Crystal	Symmetry	Case	Method	Volume [Å³/atom]	experiment
LiPbIrH₆	No. 216	-	DFT-r2SCAN	10.8	-
RhZnCu₄	No. 216	-	HISS	12.7	-
RbHgInBr₆	No. 149	-	DFT-PBEsol	36.5	-
NbV₂B₆	No. 191	-	DFT-r2SCAN	8.3	-
Cd₃HgZn₃Te₇	No. 160	-	Stillinger-Weber (force field)	31.4	-
CuGa₅O₈	No. 216	-	DFT-r2SCAN	10.3	-
CdSiBi₂	No. 122	-	PET-OMAD-S (machine-learned potential)	33.0	-
CdYAsSe	No. 160	-	DFT-HSE06	31.7	-
TaTiPd₂	No. 99	-	vdW-DF3-opt1	15.8	-
ZrIr2Zn	P4/mmm	-0.75% biaxial strain in the (110) plane	DFT-HSE06	15.3	-
Na₂Li₄PSb	No. 25	-	DFT-r2SCAN	20.6	-
HfPtNiAl	No. 216	-	SevenNet-l3i5 (machine-learned potential)	15.6	-
Sn₃Si₂Ge	No. 44	-1.5% biaxial strain in the (001) plane	PET-OMat-S+D3(BJ) (machine-learned potential)	27.0	-
IrIn₆	No. 123	-1% biaxial strain in the (001) plane	PET-OMAD-S (machine-learned potential)	23.2	-
Ca₂IrPtZn	No. 8	-	PET-OMAD-S (machine-learned potential)	20.0	-
Li₂AgSn	No. 225	-	PET-MAD-S 1.6 (machine-learned potential)	17.0	volume 17.68 Å³/atom (diffraction)